Computed values

GGA-PBEsol predicts that the (11-20) surface of IrAl3 (R-3m) (8.6 Å film) has a work function Φ of 4.32 eV. GGA-PBEsol predicts that the (100) surface of ZrMoIr2Si2 (Pmn21) (3.8 Å film) has a work function Φ of 4.55 eV. GGA-PBEsol gives the (110) surface plane of AuIn4 (No. 68) (8.5 Å thick film) a work function Φ of 4.03 eV. GGA-PBE gives the (0001) surface plane of Ru (4.2 Å thick film) a work function Φ of 5.01 eV. In the lab, it shows a work function of 5.52 eV (single crystal, (0001) face, photoemission). GGA-PBEsol predicts that a film, in (001) orientation, of C2Pa (approximately 9 Å thick, with Si on the outermost C sites) has a work function Φ of 5.04 eV. r²SCAN gives a 2D slab of NbO2 (No. 194) (3-layer slab) a work function Φ of 7.22 eV. GGA-PBEsol predicts that the (100) surface plane of Co2Ir (No. 71) (3.9 Å thick film) (remark: doubtful) has a work function Φ of 4.79 eV. r²SCAN+rVV10 gives the (11-20) surface plane of hexagonal NW (No. 187) (5.7 Å thick film) a work function Φ of 4.70 eV. Experiment gives NW (phase not stated) a work function of 5 eV. r²SCAN predicts that the (001) surface plane of Pd2Pt (No. 139) (17.8 Å thick film) has a work function Φ of 5.02 eV. DFT-LDA predicts that the (110) surface plane of cubic NSc (11.1 Å thick film) has a work function Φ of 3.49 eV. GGA-PBEsol gives the (11-20) surface plane of 1H-AlCaSi (16.8 Å thick film) a work function Φ of 4.16 eV. HSE03 gives a silicon atom occupying a bismuth lattice site (Si_Bi) (4-fold site) in a sheet of Bi2OS2 (site fraction 1/8) (remark: doubtful) a work function Φ of 3.52 eV. DFT-LDA predicts that the (001) surface plane of SSe (No. 123) (16.5 Å thick film) has a work function Φ of 5.70 eV. GGA-PBE gives a (001) film of TiSi2 (about 11 Å thick) a work function Φ of 3.73 eV. GGA-PBE gives the (100) surface plane of Ge2Si2TaTi (No. 5) (8.5 Å thick film) a work function Φ of 4.41 eV. r²SCAN predicts that a sheet of W2SeTe3 (Pm) (2 layers) (remark: doubtful) has a work function Φ of 4.84 eV. GGA-PBEsol predicts that the (100) surface plane of C4CoSc3 (No. 71) (3.4 Å thick film) has a work function Φ of 3.17 eV. GGA-PBEsol predicts that the (110) surface plane of Al2CoRu (No. 225) (4.1 Å thick film) has a work function Φ of 4.70 eV. GGA-PBE predicts that the (110) surface plane of In3Sn2 (No. 12) (9.2 Å thick film) has a work function Φ of 3.92 eV. GGA-PBEsol gives the (001) surface plane of MnP-type IrSi (No. 62) (9.4 Å thick film) a work function Φ of 4.84 eV. Measurements on IrSi (Pnma) find a work function of 5.08 eV (photoemission in UHV). DFT-LDA gives the (11-20) surface of CdPb (R-3m) (11.8 Å film) a work function Φ of 4.07 eV. GGA-PBEsol gives the (110) surface plane of CsCl-type CuPd (6.3 Å thick film) a work function Φ of 5.18 eV. GGA-PBE gives the (11-20) surface plane of MoN2V (No. 194) (4.2 Å thick film) a work function Φ of 3.87 eV. GGA-PBEsol gives the (100) surface of TiNbO4 (I-4m2) (5.9 Å film) a work function Φ of 3.55 eV.